Calculated properties

According to GGA-PBEsol, BiSbNb2O8 in Cm has a mean atomic volume of 14 Å³ per atom. According to rev-vdW-DF2, HfCaNa2Te4 in P2/m has a mean atomic volume of 30 Å³ per atom. At the SCAN+rVV10 level, Mg3Zn4S5Se2 in R3m (remark: doubtful: the cell isn't fully relaxed) shows a mean atomic volume of 21 Å³ per atom. According to GGA-PBEsol, V2MnIr3 in P4/mmm has a mean atomic volume of 14 Å³ per atom. At the HSE level, ZrSi2C3 in Imm2 shows a mean atomic volume of 12 Å³ per atom. At the r²SCAN level, ordered Sn0.25Si0.75 in P3m1 (at 4 gigapascals) shows a mean atomic volume of 22 Å³ per atom. At the PBEsol+D3(BJ) level, Li5PS in P4/mmm shows a mean atomic volume of 13 Å³ per atom. According to SevenNet-l3i5+D3(BJ) (machine-learned potential), InYSb2S8 in C2/m (remark: doubtful: it relaxed to a cell whose proportions differ from the given one's by over 8%) has a mean atomic volume of 22 Å³ per atom. At the TM level, Heusler InCo2Fe in Fm-3m shows a mean atomic volume of 13 Å³ per atom. Measurements on it find a volume of 11.67 Å³/atom (diffraction). At the optB88-vdW level, ordered Rb0.8Na0.2H in R-3m shows a mean atomic volume of 24 Å³ per atom. At the PET-OMat-S (machine-learned potential) level, Ru2FeYLa2Si6 in C2 shows a mean atomic volume of 19 Å³ per atom. According to GGA-PBEsol, HfGeSe4 in I41/a has a mean atomic volume of 22 Å³ per atom. According to r2SCAN+D3(BJ), ordered Cd0.25Hg0.75O in Pm (-2% isotropic strain within the (010) plane) has a mean atomic volume of 15 Å³ per atom. According to GGA-PBEsol, Sc2Ba3O7 in I4/mmm has a mean atomic volume of 15 Å³ per atom. According to r²SCAN, Ti2SnCaO6 in Amm2 has a mean atomic volume of 13 Å³ per atom. At the vdW-DF-cx level, Ta2Au in Fmmm shows a mean atomic volume of 17 Å³ per atom. According to GFN1-xTB (tight binding), InB4N5 in Imm2 (at 4.5 GPa) (remark: doubtful: it relaxed to a cell whose proportions differ from the given one's by over 8%) has a mean atomic volume of 8 Å³ per atom. According to BEEF-vdW, FeTi4 in I4/m has a mean atomic volume of 15 Å³ per atom. At the HSE level, MoHf3C4 in Cmmm shows a mean atomic volume of 12 Å³ per atom. According to GGA-PBEsol, HfSi2GeSe8 in Cmm2 has a mean atomic volume of 23 Å³ per atom. At the HSE level, Ta2NbWGe2Si6 in I4mm shows a mean atomic volume of 15 Å³ per atom. At the AM05 level, half-Heusler IrTiSb (uniaxial strain ∥ [110]: +2.4%) shows a mean atomic volume of 19 Å³ per atom. According to WC, Pb2CdS3 in Immm (+0.8% isotropic strain within the (001) plane) has a mean atomic volume of 24 Å³ per atom. According to PET-MAD-S 1.6 (machine-learned potential), HfO2 in Pa-3 has a mean atomic volume of 11 Å³ per atom. Measurements on HfO2 (P21/c) find a volume of 11.53 Å³/atom (diffraction). According to PET-MAD-S 1.6 (machine-learned potential), CuLaO2 in P63/mmc (+1% isotropic strain within the (0001) plane) has a mean atomic volume of 18 Å³ per atom. In the lab, unstrained CuLaO2 (R-3m) shows a volume of 18.10 Å³/atom (diffraction). According to r2SCAN+rVV10, RhLaP in I41md (uniaxial strain ∥ [110]: -0.8%) has a mean atomic volume of 20 Å³ per atom. According to HISS, Ga2Au2ScSr in P-3m1 has a mean atomic volume of 22 Å³ per atom. According to LDA, Rb2Ag2SeTe in P-6m2 (-1% biaxial strain in the (10-10) plane) has a mean atomic volume of 29 Å³ per atom. At the GGA-PBEsol level, AlGaInP3 in P63mc shows a mean atomic volume of 22 Å³ per atom. At the HSE level, ordered PtAl0.75Ga0.25 in Im-3m shows a mean atomic volume of 15 Å³ per atom. At the GGA-PBEsol level, Cu2IrCo3Ba2 in Pm shows a mean atomic volume of 20 Å³ per atom. According to SevenNet-0+D3(BJ) (machine-learned potential), Cd2Cs2SSe2 in C2/m (-1% isotropic strain within the (100) plane) has a mean atomic volume of 33 Å³ per atom.